First-principles data

According to r2SCAN+rVV10, cubic I3 La3 N1 (space group I4₁32, cubic) has a density of 6.38 g/cm^3, an E_compound − E_competing phases of 104 meV atom⁻¹, an E_coh of 4.65 eV atom⁻¹ and a N(EF) of 0.44 per eV per atom.

According to a learned potential, on slabs that it relaxed and DFT didn't, monoclinic Al4 Cu7 Ga1 (space group C2/m, monoclinic) has a mean surface energy γ of the equilibrium morphology (slabs relaxed by ML force field, not by DFT) of 1.591 J/m^2, an area fraction of the dominant facet family in the Wulff shape (MLIP-relaxed slabs, no DFT relaxation) of 12 %, a flatness of the Wulff polyhedron based on surface slabs relaxed only with a machine-learned force field of 1.03, an equilibrium morphology elongation (slabs optimised with an ML potential, not with DFT) of 1.08 and a Wulff shape sphericity (MLIP-relaxed slabs, no DFT relaxation) of 0.98.

At the r2SCAN+rVV10 level, rhombohedral Er8 Eu7 Sr1 Te16 (space group R-3m, rhombohedral) (remark: 4f moments left out; the magnetic order is undecided) shows a total magnetic moment per atom of 0.2 μB/atom.

According to r2SCAN+rVV10, a neutral V_Te center in tetragonal Cu1 In2 Li1 Te4 (space group I-4, tetragonal) has a M_tot(with vacancy) − M_tot(pristine) of 0.00 μB.

At the r2SCAN level, tetragonal Cu1 In1 Mg2 S4 (space group I-42m, tetragonal) shows a depth of the hole polaron level of 0.22 eV and a self-trapped hole (STH) binding energy of 0.06 eV.

At the BEEF-vdW level, orthorhombic N5 Na1 Ta3 (space group Cmcm, orthorhombic) (compare: mixture) shows an E_f (BEEF-vdW) of -0.901 eV atom⁻¹, a standard deviation σ_BEEF of the formation energy E_f of 0.221 eV atom⁻¹, an uncertainty in the energy above the competing-phase mixture of 17 meV atom⁻¹ and a fraction of the ensemble in which it is lower in energy than the mixture of competing phases of 0.00 %.

At the evGW0 level, monoclinic Ag2 S3 Si1 (space group P2₁/c, monoclinic) shows a computed bandgap energy of 2.8 eV.

According to r2SCAN+U, cubic Cu28 La3 O48 Y1 (space group Fm-3, cubic) has a shear elastic modulus of 97 GPa and a modulus of elasticity of 251 GPa.

At the HSE06 level, Na3Ca2TaO6 (space group Fddd) shows a computed direct band gap of 6.01 eV, a density of 4.62 g/cm^3 and an E_compound − E_competing phases of -20 meV atom⁻¹.

When Sr2MgSi2O7 (P-421m) is measured, the volume is 13.81 Å³/atom (293 K, diffraction). According to r2SCAN, at 300 K with vibrations, Sr-åkermanite (strontium magnesium disilicate) has a r2SCAN volume at 300 K including vibrational effects of 13.99 Å³/atom.

At the r2SCAN level, hexagonal Ca2 P1 Pt8 (space group P-6m2, hexagonal) shows a V/N of 18 Å³/atom.

At the r2SCAN+rVV10 level, trigonal Se1 Te1 Ti1 (space group P3m1, trigonal) shows a V/N of 25 Å³/atom.